Calculated properties

HSE06@PBE gives rhombohedral AlGaO$_{3}$ in R$\bar{3}$ a computed E$_{gap}$ of 5.48 eV. Experimentally, AlGaO3 (alloy, R-3c) has a band gap of 6.45 eV (film, XPS energy-loss onset).

BLYP predicts that layered LiCoO₂ in R-3m, #166 (-0.5% biaxial strain in the (11-20) plane) has an energy relative to the unstrained structure of 0.367 meV atom⁻¹ and an average of the two in-plane principal stresses (tension taken as positive) of -1.403 GPa.